First-principles data

formula; space group; case; theory; remark; result; experiment
Bi₃AsS₃Te₃; Pm, monoclinic; -; MS-B86bl; doubtful: it includes the strain energy of another functional's geometry; ΔEf -0.12 eV per atom; -
ordered TiSSe₀.₅Te₀.₅; P3m1, trigonal; -; TM; -; mean density of states in a window of roughly ±0.2 eV centred on EF 0.320 states/eV per atom; -
In₄NP₂As; Cm, monoclinic; -; MACE-MPA-0 (machine-learned potential); -; lowest Γ-point phonon frequency excluding acoustic modes (imaginary reported as negative) 52.90 cm^-1; -
B2 RhMn; -; -; DFT (r2SCAN); -; average volume per atom 13.8 Å³ per atom; volume 14.20 Å³/atom (diffraction)
AgNa2BiBr6; R3; on the lattice of KNa2BiBr6; DFT (PBEsol); -; "lowest Γ-point phonon frequency excluding acoustic modes (imaginary reported as negative) 36.17 cm^-1; average electronic part of the relative permittivity 4.542; mean long-wavelength refractive index 2.131; Δn (ne − no) 0.051"; -
LaGa6Al; P4/mmm; -; HISS; -; calculated VBM–CBM gap 0.00 eV; -
CoPS (cobalt phosphosulphide); Pmn2₁, orthorhombic; uniaxially strained by -1% along [100]; hybrid DFT (HSE06); -; calculated VBM–CBM gap 1.07 eV; unstrained CoPS (pyrite-type derivative, tetragonal): band gap 0.4 eV (298 K)
ZnSnSeO6; P312; -; DFT (PBEsol); doubtful; hole effective mass (harmonic mean over directions) 3.527 m₀; -
Sr2LaCu; P4mm; -; DFT (r2SCAN); -; ΔEf 0.03 eV per atom; -
Ba₂CaSnSe₃S; Pm, monoclinic; -; optPBE-vdW; -; calculated VBM–CBM gap 1.76 eV; -
ordered In₀.₂₅Ga₀.₅Al₀.₂₅P; I4̄, tetragonal; -; DFT (r2SCAN); without LO-TO splitting; highest phonon wavenumber at q = 0 (without LO–TO splitting) 423 cm^-1; -
CoAlSi; P21/m; at 9 GPa; DFT (r2SCAN); -; mean density of states in a window of roughly ±0.2 eV centred on EF 0.439 states/eV per atom; -
WCu5; C2/m; -; PET-OMat-S (machine-learned potential); -; ΔEf 0.35 eV per atom; -
Rb₂KTeH; P4/mmm, tetragonal; uniaxially strained by +2% along [100]; SG4; -; "total energy per atom referenced to zero strain 1.181 meV per atom; σ_uniaxial (tensile > 0) 0.596 GPa"; -
Sn₄S₅; I4/m, tetragonal; ε_biax = -1.2% in the (110) plane; PET-OMAD-S (machine-learned potential); -; average volume per atom 23.4 Å³ per atom; -
Nb₂VMo; F4̄3m, cubic; -; PET-OMAD-S (machine-learned potential); -; "vL (polycrystal) 4.989 km/s; transverse wave speed cT in a polycrystalline solid 1.924 km/s; θD from elastic constants 259.1 K"; -